DFT results

Measurements on NiTa2O6 (P42/mnm) find a = 4.7, c = 9.1 Å (trirutile).
Q: What does PBEsol give for NiTa2O6 (P42/mnm)?
A: The mass density is 8.556 g/cm^3, the mean distance to the closest neighbouring atom is 1.986 Å, the lattice parameter a is 4.716 Å, the lattice parameter c is 9.015 Å and the mean bond length between the Ni site and its 6 nearest neighbours is 2.045 Å.

Q: What does PET-MAD-S 1.6+D3(BJ) (machine-learned potential) give for Sb4Se3Te3 (Pmn21) (+1% biaxial strain in the (010) plane, other dimensions held)?
A: The elastic strain energy is 1.222 meV/atom and the ⟨σ_∥⟩ (tension positive) is 0.637 GPa.

Q: What does MS2 give for TiWRh2 (P4/mmm)?
A: The V/N is 14.4 Å^3/atom.

Task: estimate the r2SCAN+D3(BJ)-ATM result for Ti2Nb3N5 (R-3m).
Answer: near-Fermi-level density of states (DOS, window half-width ≈ 0.2 eV) 0.434 states/eV per atom

Q: What does LDA give for Ca2ZrTiO4S2 (I4mm)?
A: The mass density is 3.668 g/cm^3, the mean distance to the closest neighbouring atom is 2.100 Å, the lattice parameter a is 5.353 Å, the lattice parameter c is 10.98 Å and the mean bond length between the Ca site and its 4 nearest neighbours is 2.357 Å.

Task: estimate the SevenNet-l3i5 (machine-learned potential) result for Na2Mg2CS (P4mm) (-0.75% isotropic strain within the (001) plane).
Answer: V/N 17.8 Å^3/atom

Q: What does PBEsol give for Mn6AlSnC2 (P4/mmm)?
A: The mass density is 7.545 g/cm^3, the mean distance to the closest neighbouring atom is 2.056 Å, the lattice parameter a is 5.376 Å, the lattice parameter c is 3.802 Å and the mean bond length between the Al site and its 12 nearest neighbours is 2.669 Å.

Task: estimate the vdW-DF-cx result for CoZnO2 (P-6m2).
Answer: magnetization M 0.75 μ_B/atom

Q: What does MACE-MPA-0 (machine-learned potential) give for Pb2ZrTiO6 (I4/m) (+1.2% isotropic strain within the (001) plane)?
A: The elastic strain energy is 3.025 meV/atom and the ⟨σ_∥⟩ (tension positive) is 2.942 GPa.

Task: estimate the PBE result for CdHgSe2 (P3m1) (-0.75% uniaxial strain along [1-100]).
Answer: V/N 30.3 Å^3/atom

Q: What does r²SCAN give for Pb3SiC2 (P3m1) (at 3 GPa)?
A: The V/N is 19.8 Å^3/atom.

Q: What does r²SCAN give for Sc5InN6 (Cmmm) (+1% isotropic strain within the (100) plane)?
A: The elastic strain energy is 2.710 meV/atom and the ⟨σ_∥⟩ (tension positive) is 3.974 GPa.

Experimentally, Ba2FeMoO6 (Fm-3m) has a net moment of 0.39 μB/atom (give or take 0.1, with Fe on 1.5% of the Mo sites, at 5 K, by SQUID magnetometry, on a polycrystal).
Q: What does PBEsol give for double perovskite Ba2FeMoO6 (Fm-3m) (+0.75% uniaxial strain along [111])?
A: The magnetization M is 0.40 μ_B/atom.

Q: What does PBEsol give for Ge2BiSbTe5 (P1) (P1-type order, 67% pairs of dissimilar atoms) (remark: doubtful: the cells may differ in a second way, such as a distortion that only some of them made, so their differences needn't come from the stated change)?
A: The energy difference ΔE with respect to the Cm ordered configuration is -2.164 meV/atom.

Q: What does PBEsol give for Li6S2HCl (C2)?
A: The calculated minimum vertical band gap is 3.809 eV.

Q: What does TPSS give for TiMoN2 (P-3m1) (+3% uniaxial strain along [1-100])?
A: The near-Fermi-level density of states (DOS, window half-width ≈ 0.2 eV) is 0.316 states/eV per atom and the average Fermi velocity is 3.349 10⁵ m/s.